Simulation summary

Crystal & Space group & Theory & Static relative permittivity & experimental value \\
\hline
hambergite (Be$_2$(BO$_3$)(OH)) & - & RPBE & 5 & - \\
tetragonal Sr$_2$CuO$_2$Cl$_2$ & I4/mmm, no. 139 & r²SCAN+U, with HSE06's ε∞ & 10 & static permittivity = 8.3 (quoted experimental value) \\
sphalerite ZnSe & - & HSE06 & 9 & static permittivity = 9.2 (zincblende) \\
monoclinic K$_2$Mo$_3$O$_{10}$ & C2/c, no. 15 & r2SCAN & 9 & static permittivity = 5.6 (ceramic, microwave, sintered at 520 C) \\